{"formula": "bare Si(100), with buckled dimers (p(2×2))", "case": "reaction Hf(NEtMe)4 → Hf(NEtMe)3* + NEtMe* (dissociative adsorption), 1.18 nm² cell", "xc": "r²SCAN+rVV10", "remark": "crowded by its periodic images; the saddle may be that of another motion", "ΔE_ZPE of the intrinsic activation barrier (adsorbed state → TS) [eV]": -0.04, "ZPE correction to the transition state energy, referenced to the separated reactants [eV]": 0.02}
{"formula": "Cl-covered Si(001)-2×1", "case": "reaction Sn (second layer) + Si (top layer) → Sn (top layer) + Si (second layer) (direct exchange between the top two layers; the two bonded atoms swap places directly, with no adatom or vacancy to help), 2.36 nm² cell", "xc": "HSE06-D3(BJ)//r²SCAN+rVV10", "remark": "not checked against measurements", "reaction energy (ΔE_rxn) [eV]": 0.03}
{"formula": "amorphous Al2O3 film surface with an areal OH density of 7.2/nm²", "case": "reaction O-H* + MoCl5 → O-MoCl4* + HCl at a full inhibitor layer of dichlorodimethylsilane (bound by SiMe2Cl2 + H* → SiC2H6Cl* + HCl; 3.6 per nm²), less one molecule per cell,, in-plane cell area 1.11 nm²", "xc": "r²SCAN+rVV10", "remark": "one patch of a glass that a learned potential made; the slab has a lower form", "H–Cl distance of the forming or breaking bond in the activated complex [Å]": 1.55, "Mo–O distance of the forming or breaking bond in the activated complex [Å]": 1.84, "O–H distance of the forming or breaking bond in the activated complex [Å]": 1.17, "Mo–Cl distance of the forming or breaking bond in the activated complex [Å]": 2.85}
{"formula": "4H-silicon carbide", "sg": "P63mc, no. 186", "case": "defect pair of interstitial C and interstitial C, 4H polytype, charge +1, spin 1/2, about Cs symmetry, nucleus: C with 2 C at 1.32 to 1.39 Å and 1 Si at 1.78 Å, part of the defect and with the most spin", "xc": "HSE", "smallest-magnitude principal component of the carbon-13 HFC tensor [MHz]": -17.6, "¹³C hyperfine principal value A2 (intermediate in magnitude) [MHz]": -17.7, "principal ¹³C hyperfine coupling constant of largest magnitude [MHz]": 61.9, "part of the ¹³C hyperfine constant a_iso due to core-electron spin polarization [MHz]": -31.4}
{"formula": "C40 vanadium disilicide", "sg": "P6222, no. 180", "case": "geometry optimized at the r²SCAN level", "xc": "GGA-PBEsol", "vF (Fermi-surface average) [×10⁵ m/s]": 2.66}
{"formula": "*C2H4 → *CH2CH + *H on CH*-precovered Ir(111), 7.8 CH* nm⁻²", "case": "slab cell with a surface area of 1.03 nm²", "xc": "optB88-vdW//rev-vdW-DF2", "remark": "not checked against measurements", "reaction energy for separately adsorbed reactants and products [eV]": 0.08}
{"formula": "RuAl (ruthenium aluminide)", "sg": "Pm-3m, no. 221", "case": "ledge along [1-10] on the (110)-oriented surface, vicinal (3 3 -1), terrace width = 8.9 Å, step height = 1 layer, unreconstructed, minimum-energy edge termination (PBEsol, midpoint μ), CN_min = 7 (Al), Al excess vs bulk + terraces = 0.5 atoms/period, avg. over Al sites with CN = 10, r_cut = 3.09 Å", "xc": "GGA-PBEsol", "outward displacement from the bulk position normal to the vicinal surface [Å]": -0.02, "average bond length change relative to bulk [%]": -0.6}
{"formula": "baddeleyite-type hafnium oxide", "case": "defect pair of C replacing O and C replacing O, charge -1, spin 1/2, on the O site with 4 Hf at a mean 2.20 Å and the O site with 3 Hf at a mean 2.08 Å, about C1 symmetry, nucleus: Hf with 5 O at 2.03 to 2.46 Å and 2 C at 2.12 to 2.17 Å, 2.17 Å from the atom with the most spin", "xc": "DD-PBE0 on HSE06 geometries", "remark": "hardly checked against measurements for such a metal; the orbital term is left out, and may be large; the isotropic part lacks core polarization", "Hf-177 isotropic HFCC [MHz]": -12.5, "¹⁷⁷Hf dipolar HFC A_dip (A∥ = A_iso + 2A_dip) [MHz]": -0.49}
{"formula": "the aqueous cleavage of the Si-N bond of Si(NH2)F2-NH2 (a cluster model of silicon nitride) by water", "case": "3 further explicit waters, in pure water, associative path", "xc": "ωB97M-V/SMD//B3LYP-D4", "remark": "this method missed its lab check", "electronic energy of INT3 (adduct) relative to the separated reactants [kJ/mol]": -95.3, "Eel(TS4, Si–N cleavage) − Eel(separated reactants) [kJ/mol]": -52.7, "electronic energy change from the isolated reactants to the product complex [kJ/mol]": -127.8}
{"formula": "AuCu3-type LuGa3", "xc": "RPBE", "remark": "not checked against measurements", "electron-phonon coupling constant λ": 0.640, "transport lambda from the Eliashberg transport spectral function, 2∫α²_trF(ω)/ω dω": 0.637, "ω_log [meV]": 11.5, "measured": "electron–phonon coupling constant 0.55 (cubic AuCu3-type, single crystal, by McMillan's formula, specific heat with McMillan inversion)"}
{"formula": "low-density non-crystalline InGaZnO4 (mass density 5.24 g/cm³)", "case": "Ga atom (bonded to 4 O; 3.41 Å from the defect) at an O vacancy holding one H (charge -1; as H on metal; the missing O was bonded to 1 In and 2 Zn; nearest metals Zn at 1.9 Å, In at 2.4 Å, Zn at 2.8 Å, Ga at 3.2 Å and Ga at 3.4 Å)", "xc": "HSE06 on r²SCAN geometries", "remark": "such values missed their lab check; a learned potential made the glass; metals trap two of the electrons, and in HSE06 such forms are almost never as stable as charge +1; the sign means little, as η is near 1", "C_Q (e²qQ/h) of ⁷¹Ga [MHz]": 12.9}
{"formula": "amorphous SiO2 film surface with an areal OH density of 4.1/nm²", "case": "reaction O-[C3H9Si]* + CoCp2 → O-Co(C5H5)* + [C3H9Si]C5H5 (CoCp2 = bis(cyclopentadienyl)cobalt) at a full inhibitor layer of (dimethylamino)trimethylsilane (bound by SiMe3(NMe2) + H* → SiC3H9* + C2H7N; 2.8 per nm²), less one molecule per cell,, 10 Pa gas pressure, 1.45 nm² cell", "xc": "transition-state theory on HSE06-D3(BJ)//r²SCAN+rVV10", "remark": "not checked against measurements; a structure isn't fully relaxed; from a constrained structure, not a true saddle; one patch of a glass that a learned potential made; the slab has a lower form; with estimated vibrations", "log k (base 10, k in s⁻¹) for the surface reaction from the adsorbed state at 250 °C": -23.3}
{"formula": "decomposition of MoBr2* to MoBr* + Br* over silicon-terminated tetragonal MoSi2(112) with preadsorbed oxygen (12.1 atoms/nm²)", "case": "slab cell with a surface area of 1.24 nm²", "xc": "rev-vdW-DF2", "remark": "the layer has a lower arrangement that the search missed; the saddle has no imaginary mode on a rigid slab; the surface itself rearranges; may include a further rebuilding of the surface", "Mo-Br separation at the saddle point for the dissociating bond [Å]": 3.00, "net Bader charge on the adsorbate in the activated complex [e]": -0.03, "ΔZPE‡ (forward) [eV]": -0.01}
{"formula": "first transition state in the aqueous cleavage of the Si-N bond of Si(NHSiH3)3-NH2 (a cluster model of silicon nitride) by NH2OH (by its O)", "case": "3 further explicit waters, etchant at 1 mol/L, associative path; at this point: Si-O forms", "xc": "B3LYP-D4/C-PCM", "silicon–nitrogen separation along the bond to the leaving group [Å]": 1.832, "imaginary frequency magnitude [cm-1]": 87, "d(Si–O) of the forming bond [Å]": 2.586, "∠(incoming group···central atom–leaving group) [deg]": 73}
{"formula": "Si atom adsorbed on the Si termination of MnP-type IrSi(011)", "case": "bulk-truncated surface, most stable termination", "xc": "PBEsol + transition-state theory with r²SCAN vibrations", "remark": "the same calculation in r2SCAN missed its lab check on pure metals' adatoms; the perfect crystal would probably distort at 0 K; the crystal distorts easily, so it may depend on the cell", "log10 of the defect diffusivity along [100] in cm²/s at 300 °C": -15.3}
{"formula": "Cl–Br pair (neutral atoms, isolated)", "case": "state: lowest found, energy reference: free atoms", "xc": "scalar-relativistic MP2", "remark": "not checked against measurements", "interatomic potential at 1.5 Å [eV]": 8.838, "interatomic potential at 1.6 Å [eV]": 4.085, "interatomic potential at 1.8 Å [eV]": -0.691, "interatomic potential at 2 Å [eV]": -2.227}
{"formula": "Hf0.5Zr0.5O2:Si (Pca2₁, Si on 6.25% of cation sites)", "case": "epitaxially strained to the (001) plane of the polar phase at +2% biaxial strain, in its own lowest-energy orientation, single Hf15Zr15Si2O64 SQS", "xc": "HSE06 on r²SCAN+rVV10 geometries", "remark": "not checked against measurements", "theoretical Eg (counting any defect levels) [eV]": 5.69}
{"formula": "gaseous Nb(O)Me3", "case": "name: trimethyloxoniobium", "xc": "ωB97M-V//ωB97X-D3(BJ)", "remark": "not checked against measurements", "IP_vert [eV]": 10.22, "adiabatic ionisation energy [eV]": 9.32, "EA_vert [eV]": 0.09, "EA (adiabatic) [eV]": 0.73, "vertical electron detachment energy of the anion [eV]": 1.22}
{"formula": "organosilicate glass (SiCOH) with CH2 as a quarter of its bridges (modelled as Si32C16O48H32)", "case": "one He atom", "xc": "r²SCAN on r²SCAN+rVV10 geometries", "remark": "not checked against measurements; the glass is a bond-switching model", "median over 5 cells of the minimum solution energy (relative to the free gas, negative if bound) [eV]": 0.00}
{"formula": "(CH3)3CNH on Si-terminated Mo5Si3(110)", "xc": "rev-vdW-DF2", "q_Bader(ads) [e]": -0.44, "change in work function due to adsorption of one adsorbate per 1.01 nm² [eV]": -0.61, "maximum harmonic vibrational wavenumber of the adsorbate [cm-1]": 3285}
{"formula": "aqueous species Ga(HO2)(H2O)5²⁺", "case": "octahedral, singlet, ligand bound by 1 O, protonated at O; ligand, in any protonation state: peroxide", "xc": "B3LYP-D4/C-PCM with 12 explicit outer waters", "avg. d(Ga–O_ligand) [Å]": 1.981, "mean Ga–O(aqua) distance [Å]": 2.009, "number of H-bonds donated to outer-shell waters": 10, "total number of HBs accepted from the outer solvating waters": 2}
{"formula": "H2O adsorbed on bare GaAs(110)", "case": "coverage 0.74 per nm², intact", "xc": "r²SCAN+rVV10", "total Bader charge summed over the adsorbate atoms, net of nuclear charge [e]": 0.00, "adsorption-induced vacuum level shift [eV]": -0.11}
{"formula": "C (carbon)", "sg": "Fd-3m, no. 227", "case": "NV center, charge -2, spin 1/2, about Cs symmetry, nucleus: C with 4 C at 1.51 to 1.56 Å, 1.51 Å from the atom with the most spin, mean of 2 alike", "xc": "DD-PBE0 on HSE06 geometries", "isotropic ¹³C hyperfine coupling constant [MHz]": -8.34, "dipolar part of the ¹³C hyperfine interaction, (A∥ − A_iso)/2 [MHz]": 1.72, "Voronoi atomic spin population ρ [electrons]": 0.007}
{"formula": "wurtzite ZnO doped with 25% Be on the cation sites", "case": "(0001) growth plane, +3% biaxial strain, disorder represented by a single quasi-random Zn36Be12O48 supercell", "xc": "r²SCAN+rVV10", "remark": "not checked against measurements", "thickness-mode electromechanical coupling coefficient kt² [%]": 14.6}
{"formula": "interstitial oxygen in amorphous indium gallium zinc oxide (In:Ga:Zn = 4:2:3)", "case": "local structure when q = 0: peroxide unit, one O bound to Ga/Zn at 1.92/2.08 Å, the other to Zn/Zn at 1.94/1.99 Å", "xc": "r²SCAN", "remark": "a learned potential made the glass; not checked against measurements, and a related check on crystals missed; the RPA puts such levels lower in energy; one site in one model", "Ec − ε(0/-2) [eV]": 0.65}
{"formula": "Sb_Si in RhSi(011) (MnP type, Si termination, depth 1.4 Å)", "case": "lattice parameters b < a < c, Sb moves off the lattice site on relaxation", "xc": "BEEF-vdW on rescaled rev-vdW-DF2 geometries", "remark": "the same calculation in rev-vdW-DF2 missed its lab check on pure metals", "ΔE_sub (Sb from SbH3(g) − 3/2 H2(g), Si to Si(s)) [eV]": -0.56, "segregation energy ΔE_seg referenced to a like site 4.2 Å beneath the surface (negative values favour this site) [eV]": -0.62}
{"formula": "reactant complex of the gas-phase protolysis Rh(acac)3 + HCl → Rh(acac)2Cl + Hacac", "case": "singlet; Hacac: acetylacetone (enol), acac: acetylacetonate", "xc": "ωB97X-D3(BJ)", "length of the Rh–O bond that is cleaved in the reaction [Å]": 2.00, "Rh-O MBO (bond broken on reaction)": 1.00, "length of the H–Cl bond that is cleaved in the reaction [Å]": 1.31, "H-Cl MBO (bond broken on reaction)": 0.91, "distance between the Rh and Cl atoms that become bonded in the reaction [Å]": 4.41, "Mayer bond order of the new Rh–Cl bond made by the reaction": 0.00}
{"formula": "SiPh(OMe)3 adsorbed on bare Mo(110)", "case": "coverage 0.65 per nm², intact", "xc": "r²SCAN+rVV10", "remark": "this method missed its lab check", "energy of adsorption, negative when adsorption is favorable [eV]": -4.68}
{"formula": "perovskite-phase BaTiO3", "case": "unstressed R3m structure, pseudo-cubic axes ordered a ≤ b ≤ c", "xc": "GGA-PBEsol", "remark": "the same calculation in r2SCAN+rVV10 missed its lab check; the cell is polar, so this may be a frozen ferroelectric's response", "a-axis soft-mode frequency [cm-1]": 164, "soft-mode frequency (E ∥ b) [cm-1]": 164, "wavenumber of the soft transverse optical phonon polarised along c [cm-1]": 165, "soft-mode share of the a-axis lattice permittivity": 0.19, "soft-mode fraction of the ionic dielectric constant along b": 0.19, "soft-mode dielectric strength normalised to the sum over all polar phonons (E ∥ c)": 0.24}
{"formula": "Nb (niobium)", "sg": "Im-3m, no. 229", "case": "isolated [111] wire in vacuum, 0.49 nm in diameter,, 3 atoms per unit cell", "xc": "r²SCAN", "remark": "this method missed its lab check on elements' work functions; magnetic here, unlike the bulk, perhaps spuriously", "Φ [eV]": 3.88}
{"formula": "Ta (tantalum)", "sg": "Im-3m, no. 229", "case": "(112)[-1-11] shear loading, all other σij = 0", "xc": "RPBE", "remark": "the same calculation in r2SCAN missed its lab check; in r2SCAN an instability sets in before the peak", "ideal shear strength (ISS) taken as the first peak in true stress [GPa]": 5.98}
{"formula": "clean Cu(111) surface after uptake of 18.2 Br atoms/nm²", "case": "removal of one surface atom as CuBr(g), 0.66 nm² slab cell", "xc": "r²SCAN+rVV10", "remark": "not checked against measurements; a rebuilt layer, which a real surface needn't reach; an upper bound", "energy required for removal at the least strongly held site found, any ligands being taken from the surface [eV]": 2.37}